Simulation summary

Calculations on La4O4Te3I4 (space group P2, no. 3) with r2SCAN+rVV10 yield a mean atomic volume of 31 Å3/atom.
Calculations on ZnSnN2 (space group Pmc2_1, no. 26) with r2SCAN meta-GGA yield a ΔHf of -0.1 eV/atom.
Calculations on RbFe2V2O8 (space group P-1, no. 2) with r2SCAN+U yield a theoretical density of 3.81 g/cm3 and a formation energy ΔEcp relative to the most competing phases of 27 meV/atom.
With DFT (PBE), we obtain for Pd2MnIn (space group I4/mmm, no. 139) a theoretical density of 9.63 g/cm3, a formation energy ΔEcp relative to the most competing phases of 31 meV/atom, a crystal binding energy relative to isolated atoms of 3.78 eV/atom and an electronic density of states at the Fermi level N(EF) of 0.45 per eV per atom.
With DFT (PBE), we obtain for scheelite-type KTcO4 a theoretical density of 3.04 g/cm3, a formation energy ΔEcp relative to the most competing phases of -158 meV/atom and a crystal binding energy relative to isolated atoms of 5.14 eV/atom.
Experiment gives Al2SiO5 (sillimanite, Pnma) a bulk modulus of 171 GPa (isothermal, K' refined as 4(3)). Calculations on Al2SiO5 (space group P2_1/m, no. 11) with r2SCAN meta-GGA yield a bulk elastic modulus of 133 GPa.
With r2SCAN meta-GGA, we obtain for AlCrF6 (space group Imma, no. 74) a bulk elastic modulus of 72 GPa.
With r2SCAN meta-GGA, we obtain for KCoMo2O8 (space group P-3m1, no. 164) a net magnetization of 0.0 μB/atom.
Calculations on RbLuCl4 (space group P2/c, no. 13) with G0W0@r2SCAN (with r2SCAN's spin-orbit coupling added) yield a calculated G0W0+SOC direct band gap of 8.48 eV and a calculated minimum direct gap minus fundamental gap from G0W0 with spin-orbit coupling of 0.00 eV.
With r2SCAN+rVV10, we obtain for CsPb2InO6 (space group C2/m, no. 12) a net magnetization of 0.0 μB/atom.
Calculations on RbBrF4 (space group I4/mcm) with HSE06 hybrid DFT yield a calculated bandgap of 5.2 eV.
In experiments on LaNi4B (P6/mmm), the volume is 13.90 Å³/atom (diffraction). With DFT (PBE), we obtain for LaNi4B (space group P6/mmm, no. 191) a mean atomic volume of 13 Å3/atom.
Calculations on Rb2Li7BO6 (space group Amm2, no. 38) with a learned potential, on a structure that the potential relaxed and DFT didn't yield a MLIP-relaxed volume (no DFT relaxation) of 11.18 Å3/atom, an E_f (MLIP energy and geometry, not DFT-relaxed) of -2.096 eV/atom and a MLIP energy above competing phases (MLIP-relaxed structure, no DFT relaxation) of 80 meV/atom.
Calculations on LiLuRh (space group Pnma, no. 62) with DFT (PBE) yield a ΔHf of -0.5 eV/atom.
Calculations on Tl2Ti(BO3)2 (space group R-3m, no. 166) with r2SCAN+rVV10 yield a bulk elastic modulus of 69 GPa.
With HSE06 hybrid DFT, we obtain for K2CuNbSe4 (space group Fddd, no. 70) a calculated bandgap of 1.9 eV.
Calculations on Rb3Au3As2 (space group R-3m, no. 166) with r2SCAN meta-GGA yield a mean atomic volume of 30 Å3/atom.
When CuInO2 (R-3m) is measured, the volume is 13.60 Å³/atom (diffraction). Calculations on 2H delafossite CuInO2 with r2SCAN meta-GGA yield a mean atomic volume of 14 Å3/atom.
Calculations on Rh2Pt6B (space group Fm-3m, no. 225) with r2SCAN meta-GGA yield a net magnetization of 0.3 μB/atom.
Calculations on Li2ZrCl6 (space group P-31m, no. 162) with the RPA on formation and cohesion (on PBEsol's orbitals) (remark: from hcp Zr) yield a RPA formation energy of -2.00 eV/atom.
With HSE06 hybrid DFT, we obtain for Cs4SrS3 (space group Cmc2_1, no. 36) a calculated bandgap of 3.1 eV.
Calculations on PH2Cl (space group Cmc2_1, no. 36) with r2SCAN+D4 yield a net magnetization of 0.0 μB/atom.
With r2SCAN meta-GGA, we obtain for ScMoReOs (space group F-43m) a ΔHf of -0.2 eV/atom.
In the lab, CuBS2 (I-42d) shows a band gap of 3.61 eV (powder, UV-Vis diffuse reflectance). With HSEsol, we obtain for CuBS2 (space group I-42d) a calculated direct band gap of 2.64 eV, a theoretical density of 4.17 g/cm3 and a formation energy ΔEcp relative to the most competing phases of -86 meV/atom.
With HSE06 hybrid DFT, we obtain for KScPt2 (space group R-3m, no. 166) a calculated bandgap of 0.0 eV.
Calculations on Mn3O4 (space group Cmmm, no. 65) with r2SCAN meta-GGA yield a calculated bandgap of 0.0 eV.
In experiments on WO3 (P21/c), the formation enthalpy is -196.3 kcal/mol. Calculations on hexagonal WO3 (space group P6/mmm, no. 191) with r2SCAN meta-GGA yield a ΔHf of -2.3 eV/atom.
Calculations on MoMnP (space group P-62m, no. 189) with DFT (PBEsol) yield a direction-averaged CLTE (PBEsol, full QHA, T = 300 K) of 7.6 10⁻⁶/K and an absolute ratio of negative- to positive-Grüneisen mode contributions to thermal expansion at 300 K (PBEsol) of 0.0 %.
Calculations on KNi2In9 (space group P6/mmm) with DFT (PBE) yield a ΔHf of -0.1 eV/atom.
With r2SCAN+rVV10, we obtain for TlHgAuTe2 (space group Pnma) a mean atomic volume of 29 Å3/atom.
Calculations on Fe3PtN (space group Pm-3m) with r2SCAN meta-GGA yield a ΔHf of -0.2 eV/atom.
Calculations on Lu3InSe6 (space group P21/m) with r2SCAN+rVV10 yield a mean atomic volume of 24 Å3/atom.